Computed values

When TaAl3 (I4/mmm) is measured, the formation enthalpy is -26.1 kcal/mol (298 K). Within LDA, D022 tantalum trialuminide (space group I4/mmm) is found to have a formation energy of -0.33 eV per atom. Experimentally, IrNb (P4/mmm) has a Young's modulus of 268 GPa (L1_0). IrNb (space group P4/mmm) was studied in LDA, where its isotropic shear modulus equals 121 GPa, its isotropic Young's modulus equals 319 GPa, its isotropic Poisson's ratio equals 0.321, its elastic constant C11 equals 493 GPa, its elastic constant C12 equals 154 GPa and its elastic constant C13 equals 222 GPa. indium(III) chloride (InCl3) (space group C2/m) was studied in GGA-PBEsol, where its calculated band gap equals 3.63 eV. As measured, Hg3Bi2S2Cl8 (C2/m) has a band gap of 3.26 eV (optical measurement). Hg3Bi2S2Cl8 (space group C2/m) was studied in r²SCAN+D4, where its calculated band gap equals 3.37 eV.